First-principles data

1. ordered Mg0.5Zn0.5O (#156), (0001) in-plane biaxial strain of -2%: DFT-r2SCAN calculated electronic band gap 2.31 eV [measured: Mg0.5Zn0.5O (alloy): band gap 4.5 eV (film, metastable solid solution)]
2. Sr3Al2Si2 (Immm): SCAN calculated electronic band gap 0.00 eV
3. cubic perovskite CsCdF3 (Pm-3m): HSE06@PBE calculated electronic band gap 5.26 eV
4. HfNbN2 (P-6m2), on the lattice of HfWN2: DFT-r2SCAN calculated electronic band gap 0.00 eV
5. NiB (#63), (100) in-plane biaxial strain of -3.6%: DFT-r2SCAN calculated electronic band gap 0.00 eV [measured: unstrained NiB (Cmcm): band gap 0 eV (metallic, no gap)]
6. AlCo (#198), at the lattice parameters of PtAl: DFT-PBE calculated electronic band gap 0.00 eV [measured: unstrained AlCo (Pm-3m): band gap 0 eV (metallic, no gap)]
7. GaAs, +2.4% [110] uniaxial strain: HSE06@PBE calculated electronic band gap 1.03 eV [measured: unstrained GaAs (sphalerite, F-43m): band gap 1.42 eV (298 K)]
8. CaGaGeH (P3m1): DFT-PBEsol calculated electronic band gap 0.27 eV
9. anti-CdCl2-type Cs2O (R-3m): HSE06@PBE calculated electronic band gap 2.31 eV [measured: band gap 1.65 eV (powder, 4.2 K, optical absorption)]
10. GaIn2N3 (#164), at the lattice parameters of In2AlN3: DFT-HSE06 calculated electronic band gap 1.91 eV
11. ScAlN2 (P3m1): GW (G₀W₀@PBEsol) calculated electronic band gap 4.34 eV
12. InAlP2 (P3m1): PBE0@PBE calculated electronic band gap 2.82 eV [measured: In0.5Al0.5P (zincblende random alloy, F-43m): smallest direct gap 2.6 eV (film, low-temperature optical absorption)]